{"formula": "CoNi₃Pt₂", "sg": "P2/m", "xc": "r²SCAN", "compression modulus [GPa]": 206}
{"formula": "gadolinium aluminum garnet (Gd₃Al₅O₁₂)", "xc": "r²SCAN+U ΔSCF, scaled to measurement", "estimated lowest 4f→5d absorption energy of Ce³⁺ [eV]": 2.50}
{"formula": "Ti₂TaO₂N₃", "sg": "Cmcm", "case": "(010) face", "xc": "r²SCAN", "ionisation energy [eV]": 6.3}
{"formula": "Cu₃S₂", "sg": "R32", "xc": "r²SCAN", "computed Eg [eV]": 0.0}
{"formula": "K₄Nb₉O₁₆", "sg": "Fmm2", "case": "(100) face", "xc": "r²SCAN", "vacuum work function [eV]": 1.8}
{"formula": "BaPbTe₂", "sg": "I4₁/amd", "case": "(100) face", "xc": "r²SCAN+rVV10", "surface energy [J m⁻²]": 0.3}
{"formula": "PbHfO₃", "sg": "R3̄", "xc": "r²SCAN", "cell volume per atom [Å³/atom]": 17, "measured": "PbHfO3 (Pbam): volume 14.12 Å³/atom (diffraction)"}
{"formula": "SrCaCo₂Si₂", "sg": "Pmma", "xc": "r²SCAN", "density [g/cm^3]": 3.93, "energy relative to competing phases [meV per atom]": 29, "cohesive energy (E_coh) [eV/atom]": 4.22, "electronic DOS g(EF) [per eV per atom]": 0.48}
{"formula": "In₂TiO₅", "sg": "Pnma", "xc": "r²SCAN", "density [g/cm^3]": 6.23, "energy relative to competing phases [meV per atom]": 0, "cohesive energy (E_coh) [eV/atom]": 5.36, "measured": "density 6280 kg/m³"}
{"formula": "HfAuAl", "sg": "F4̄3m", "xc": "r²SCAN", "magnetic moment [μB/atom]": 0.0}
{"formula": "HfCuSi", "sg": "Pnma", "case": "(013) surface", "xc": "r²SCAN", "surface energy [J m⁻²]": 2.1}
{"formula": "BaMgI₄", "sg": "I4₁/a", "case": "(001) face", "xc": "r²SCAN+rVV10", "surface energy [J m⁻²]": 0.2}
{"formula": "ScNi₃", "sg": "P4̄m2", "case": "neutral point defect V_Ni", "xc": "r²SCAN", "change in total supercell magnetisation on introducing a vacancy [μ_B]": -0.97}
{"formula": "YRu₂Si₂", "sg": "I4/mmm", "xc": "r²SCAN", "spin polarization of the current (negative for minority spin) [%]": 0.00, "minimum directional plasma frequency [eV]": 4.24, "largest principal plasma frequency [eV]": 5.54, "ρλ product [10⁻¹⁶ Ω m²]": 13.4, "ρ0λ along the optimal transport axis [10⁻¹⁶ Ω m²]": 9.9, "resistivity–mean free path product along the least favorable axis [10⁻¹⁶ Ω m²]": 16.2}
{"formula": "HgBe₂Te₃", "sg": "I4̄m2", "xc": "r²SCAN", "heat of formation [eV/atom]": -0.3}
{"formula": "W₈Sb₁₆O₄₇S", "sg": "P1", "xc": "r²SCANh", "heat of formation [eV/atom]": -1.8}
{"formula": "Pt5Ag3", "sg": "R-3m", "xc": "BEEF-vdW", "magnetic moment [μB/atom]": 0.0}
{"formula": "BaCdAlF₇", "sg": "P2/c", "case": "ion: Mn2+", "xc": "a hybrid's calculation of manganese's light (HSE06 ΔSCF on r²SCAN+U's structure, scaled to measurement)", "luminescence energy of divalent manganese [eV]": 2.34}
{"formula": "Be2TiN2", "sg": "P63/mmc", "xc": "r²SCAN", "cell volume per atom [Å³/atom]": 8}
{"formula": "Ni₂BeSi", "sg": "Pmn2₁", "xc": "r²SCAN", "magnetic moment [μB/atom]": 0.0}
{"formula": "RaBe₁₃", "sg": "Fm3̄c", "xc": "r²SCAN", "heat of formation [eV/atom]": 0.1}
{"formula": "PbPd7BrF15", "sg": "R3", "xc": "r²SCAN0", "cell volume per atom [Å³/atom]": 14}
{"formula": "LiAl₅As₄TeSe", "sg": "Pmc2₁", "xc": "r²SCAN+rVV10", "density [g/cm^3]": 3.76, "cohesive energy (E_coh) [eV/atom]": 3.89}
{"formula": "Sr₄HfIr₂TaO₁₂", "sg": "P1̄", "case": "(1̄12) face", "xc": "r²SCAN", "surface energy [J m⁻²]": 1.5}
{"formula": "YIrZn", "sg": "Pnma", "case": "(101) surface", "xc": "r²SCAN", "vacuum work function [eV]": 4.1}
{"formula": "CaCoPt4AuSn", "sg": "P4/mmm", "xc": "r²SCAN", "density [g/cm^3]": 14.78, "cohesive energy (E_coh) [eV/atom]": 4.97, "electronic DOS g(EF) [per eV per atom]": 0.44}
{"formula": "Sc2Se2S", "sg": "Fddd", "xc": "r²SCAN", "area-weighted mean surface energy from the Wulff construction [J m⁻²]": 0.51, "fraction of the Wulff shape covered by the predominant {hkl} family [%]": 40, "particle flatness (Wulff model)": 1.13, "crystal elongation from the Wulff construction": 1.08, "particle sphericity from the Wulff construction": 0.87, "formation energy E_f of 5 nm NPs [eV/atom]": -1.938}
{"formula": "GdMoN₃", "sg": "C2/c", "xc": "r²SCAN", "density [g/cm^3]": 6.54, "energy relative to competing phases [meV per atom]": -85, "cohesive energy (E_coh) [eV/atom]": 5.88}
{"formula": "MgNi₄Zn₅Ge₂", "sg": "Imma", "xc": "r²SCAN+rVV10", "compression modulus [GPa]": 136}
{"formula": "Cu₂InO₄", "sg": "I4₁/a", "case": "(211) face", "xc": "r²SCAN+U+rVV10", "ionisation energy [eV]": 6.2}
{"formula": "MgS", "sg": "P4", "xc": "r²SCAN", "compression modulus [GPa]": 74, "measured": "MgS (Fm-3m): bulk modulus 78.9 GPa (powder, high-pressure equation of state)"}
{"formula": "SrPb₆Cu₂Se₂S₆", "sg": "P1", "xc": "r²SCAN", "cell volume per atom [Å³/atom]": 26}